Computed values

At the GGA-PBEsol level, Zr5Ni3 [P4/mmm] (on the lattice of Ti5Ni3) shows a lowest optical phonon at the zone centre (negative if imaginary) of 67.46 cm⁻¹.
At the rev-vdW-DF2 level, ordered Sn0.5Ge0.5S0.75Te0.25 [Pm] shows a formation energy of -0.4 eV per atom.
At the HSE06 level, ZnHfMg [P4/nmm] shows an elastic constant C33 of 85.92 GPa, an elastic constant C44 of 71.17 GPa, a Poisson's ratio (Hill average) of 0.227, a longitudinal speed of sound in a polycrystal of 4.117 km/s, a transverse speed of sound in a polycrystal of 2.448 km/s and an elastic Debye temperature of 299.3 K.
At the HSE12 level, AgY2F8 [C2/m] shows a calculated band gap of 0.0 eV.
According to GGA-PBEsol, Na3HF2 [Immm] has a formation energy of -1.9 eV per atom.
According to HSE06, ZnVZr [P4/nmm] (P = 2.5 GPa) has a density of states within about 0.2 eV of the Fermi level of 0.669 states/eV per atom.
According to HSE06, LiZn2ScSe4 [I-42m] (at 0.5 GPa) has a calculated smallest direct gap of 3.265 eV.
Experimentally, ZnTe (P63mc) has a band gap of 2.3 eV (nanostructure, micro-photoluminescence of single nanowires at room temperature). According to DD-RSH-CAM, wurtzite ZnTe [P63mc] has a calculated band gap of 2.5 eV.